Measurements on undoped Lu2O2S (P-3m1) find a band gap of 4.48 eV (powder, diffuse reflectance).
Q: What does DD-PBE0+SOC give for a neutral O vacancy in Lu2O2S (P-3m1) (30-atom cell) (remark: doubtful)?
A: The calculated widest gap near the Fermi level is 2.296 eV.

In experiments on undoped VScO4 (I41/amd), the optical gap is 3.49 eV (77 K, lowest band of the luminescence excitation spectrum).
Task: estimate the GW (G₀W₀@r2SCAN) result for the point defect In_Sc in scheelite VScO₄ (1 in 4).
Answer: calculated widest gap near the Fermi level 3.982 eV and calculated gap between filled and empty levels 3.982 eV

Q: What does LDA give for the point defect Sn_Al (next to 6 C) in Al₂CO (R-3m, #166) (1 in 16)?
A: The calculated widest gap near the Fermi level is 0.739 eV and the calculated gap between filled and empty levels is 0.000 eV.

Q: What does r2SCAN+D3(BJ) give for Li substituting for Mg (site 1 of 2) in Mg3Cd3Zn2S8 (P-4) (1 in 6)?
A: The calculated widest gap near the Fermi level is 2.688 eV and the calculated gap between filled and empty levels is 0.000 eV.

Q: What does r2SCAN0 give for AlAsO₄ (Cmmm, #65)?
A: The calculated widest gap near the Fermi level is 5.196 eV and the calculated gap between filled and empty levels is 5.196 eV.

Q: What does rev-vdW-DF2 give for the point defect V_O⁰ (site 2 of 2) in ordered Ba₀.₅Sr₀.₅WO₄ (I-4m2, #119) (36-atom cell) (remark: doubtful)?
A: The calculated widest gap near the Fermi level is 2.429 eV.

As measured, undoped TlSbS2 (P-1) has a band gap of 1.42 eV (thermal gap, conductivity vs temperature).
Q: What does optB86b-vdW give for Te substituting for S (site 4 of 4) in weissbergite (TlSbS2) (P-1) (1 in 16)?
A: The calculated widest gap near the Fermi level is 0.926 eV and the calculated gap between filled and empty levels is 0.926 eV.

Task: estimate the HSE06 result for the point defect C_P in Al₂NP (Pmc2₁, #26) (12.5% C).
Answer: calculated widest gap near the Fermi level 1.227 eV and calculated gap between filled and empty levels 0.000 eV

Task: estimate the HSE06 result for a neutral Ga vacancy in a sheet of GaSF (48-atom cell).
Answer: calculated widest gap near the Fermi level 1.730 eV, calculated gap between filled and empty levels 1.730 eV, net spin moment of the cell 3 μB and largest spin moment on one atom 0.567 μB

Q: What does HISS give for TiBaAs₂O₈ (C2/m, #12)?
A: The calculated widest gap near the Fermi level is 5.309 eV and the calculated gap between filled and empty levels is 5.309 eV.

Task: estimate the HISS result for the point defect V_Pd⁰ in PdRaO₃ (P6₃mc, #186) (30-atom cell) (remark: doubtful).
Answer: calculated widest gap near the Fermi level 1.059 eV

Q: What does HSE06 give for the point defect Ni_Au in TlAuS₂ (P4/mbm, #127) (1 in 8)?
A: The calculated widest gap near the Fermi level is 0.361 eV and the calculated gap between filled and empty levels is 0.000 eV.

Q: What does rMS-RPBEl give for the point defect Sb_Sn in SnTiS₄ (P222₁, #17) (1 in 4) (remark: doubtful: it relaxed to a cell whose proportions differ from the given one's by over 8%)?
A: The calculated widest gap near the Fermi level is 1.431 eV and the calculated gap between filled and empty levels is 0.000 eV.

In the lab, Ge0.2Si0.8 (alloy, amorphous) shows an optical gap of 1.62 eV (film, hydrogenated (a-Si1-xGex:H), glow discharge).
Q: What does MGGAC give for the point defect As_Si (site 4 of 5) in ordered Ge₀.₂Si₀.₈ (I-4m2, #119) (6.25% As)?
A: The calculated widest gap near the Fermi level is 0.955 eV and the calculated gap between filled and empty levels is 0.000 eV.

Q: What does PBEsol+U give for the point defect Cᵢ⁰ in gaspéite (NiCO₃) (40-atom cell) (remark: not the ground state; doubtful)?
A: The calculated widest gap near the Fermi level is 1.412 eV.

Task: estimate the r2SCAN+rVV10 result for the point defect V_H⁰ (site 1 of 2) in GeSH₂ (Cm, #8) (36-atom cell).
Answer: calculated widest gap near the Fermi level 0.860 eV and calculated gap between filled and empty levels 0.734 eV

Q: What does HSE06 give for a sheet of ordered HfSe₁.₂Te₀.₈?
A: The calculated widest gap near the Fermi level is 0.553 eV and the calculated gap between filled and empty levels is 0.553 eV.

Q: What does HSE06 give for the point defect Fe_Ru in NiRu₂Ba₃O₉ (P-3m1, #164) (1 in 4) (remark: not the ground state; doubtful: the cell isn't fully relaxed)?
A: The calculated widest gap near the Fermi level is 0.565 eV, the calculated gap between filled and empty levels is 0.565 eV, the net spin moment of the cell is 16 μB and the largest spin moment on one atom is 2.998 μB.

Q: What does HSE06 give for a neutral Al vacancy (site 4 of 4) in GaAl4B3N8 (Cm) (32-atom cell)?
A: The calculated widest gap near the Fermi level is 2.510 eV, the calculated gap between filled and empty levels is 0.708 eV, the net spin moment of the cell is 3 μB and the largest spin moment on one atom is 0.606 μB.

Q: What does HSE06 give for the point defect Ga_In⁰ (site 1 of 3) in ordered In₀.₆Ga₀.₄P₀.₈Sb₀.₂ (P1, #1) (40-atom cell)?
A: The calculated widest gap near the Fermi level is 1.017 eV and the calculated gap between filled and empty levels is 1.017 eV.

When undoped Mg2SiO4 (forsterite, Pnma) is measured, the optical gap is 7.5 eV (single crystal, onset of absorption, possibly excitonic, band gap may be higher, optical transmission).
Q: What does PBEsol give for Ti substituting for Si in Mg2SiO4 (Cmc21) (1 in 10)?
A: The calculated widest gap near the Fermi level is 2.733 eV and the calculated gap between filled and empty levels is 2.733 eV.

As measured, undoped In2Ge2O7 (C2/m) has a band gap of 4.43 eV.
Task: estimate the LDA result for the point defect B_Ge in monoclinic In₂Ge₂O₇ (1 in 6) (remark: doubtful).
Answer: calculated widest gap near the Fermi level 1.193 eV

Q: What does HSE06 give for the point defect Lu_Y (site 2 of 2) in ScY₂La₃O₉ (Cm, #8) (1 in 4)?
A: The calculated widest gap near the Fermi level is 5.252 eV and the calculated gap between filled and empty levels is 5.252 eV.

Q: What does HSE06 give for the point defect In_Cd (site 4 of 6) in ordered CdS₀.₅Te₀.₅ (Pm, #6) (1 in 12)?
A: The calculated widest gap near the Fermi level is 0.803 eV and the calculated gap between filled and empty levels is 0.000 eV.